Simulation summary

formula & space group & case & experiment & functional & remark & result \\
\hline
SrRhZn intermetallic & Pnma, orthorhombic & - & - & DFT (r2SCAN) & - & volume 21.1 Å³ per atom \\
Sc2CuGa2 intermetallic & C2/m, monoclinic & neutral Cu vacancy, 30-atom simulation cell & - & HSEsol & - & electronic density of states near the Fermi level (within about 0.4 eV) 0.474 states/eV per atom \\
Cu2SiS3 & Fdd2, orthorhombic & (010) face, 11.0 Å thick film & bulk Cu2SiS3 (Cc): band gap 2.56 eV (powder) & r²SCAN+D3(BJ)-ATM & doubtful: the result may owe much to the strain of another method's geometry & calculated minimum direct band gap 1.568 eV \\
InAlS2 & C2/m & - & - & DFT (LDA) & without LO-TO splitting & maximum zone-center phonon frequency (no LO-TO splitting) 530 cm^-1 \\